With hybrid DFT (HSE06), we obtain for TiVSi (P4/nmm) (+2% uniaxial strain along [100]) a volume of 14.1 Å3/atom.
Calculations on BaNiZnH6 (P-6m2) with DFT (r2SCAN) yield a volume of 10.2 Å3/atom.
Calculations on kesterite Ag2ZnGeSe4 with hybrid DFT (HSE06) yield a volume of 25.1 Å3/atom.
Calculations on ordered Cu2Si0.5Ge0.5Se3 (Cm, no. 8) with DFT-PBEsol yield a volume of 20.7 Å3/atom.
As measured, unstrained TiCo3 (Pm-3m) has a volume of 11.80 Å³/atom (diffraction). Calculations on L12 TiCo3 (Pm-3m) (-1.2% biaxial strain in the (110) plane) with MEAM (force field) yield a volume of 11.5 Å3/atom.
With SevenNet-0 (machine-learned potential), we obtain for Rb2FCl (R-3m) a volume of 30.1 Å3/atom.
Measurements on CsCu3O2 (P-3m1) find a volume of 21.65 Å³/atom (diffraction). With PET-MAD-S 1.6+D3(BJ) (machine-learned potential), we obtain for CsCu3O2 (P-3m1, no. 164) a volume of 20.0 Å3/atom.
Calculations on Ti6AuPd (Pm-3, no. 200) with r2SCAN+SOC yield a volume of 16.2 Å3/atom.
With PET-OMat-S (machine-learned potential), we obtain for Au2Ga2Sn (P-3m1) a volume of 22.0 Å3/atom.
When NiTe (P63/mmc) is measured, the volume is 18.15 Å³/atom (diffraction). Calculations on NiTe (R-3m, no. 166) with DFT (LDA) yield a volume of 19.9 Å3/atom.
Experimentally, unstrained As2Se3 (C2/m) has a volume of 23.13 Å³/atom (diffraction). With r2SCAN+D3(BJ), we obtain for As2Se3 (C2/m, no. 12) (ε_[100] = -3%, uniaxial) a volume of 23.5 Å3/atom.
With r2SCAN+D3(BJ), we obtain for Ag2ZnSiSSe3 (Cm) a volume of 22.8 Å3/atom.
With SevenNet-0 (machine-learned potential), we obtain for Pd2PtIn3 (P-3m1, no. 164) a volume of 18.2 Å3/atom.
Calculations on Ba4Hf3O10 (I4/mmm, no. 139) with PET-OMat-S (machine-learned potential) yield a volume of 15.8 Å3/atom.
With PET-OMat-S (machine-learned potential), we obtain for Sr2ZnAl3 (Cm, no. 8) a volume of 24.8 Å3/atom.
With DFT-PBEsol, we obtain for AlAu (P-3m1, no. 164) (superlattice period 4 + 4) a volume of 16.6 Å3/atom.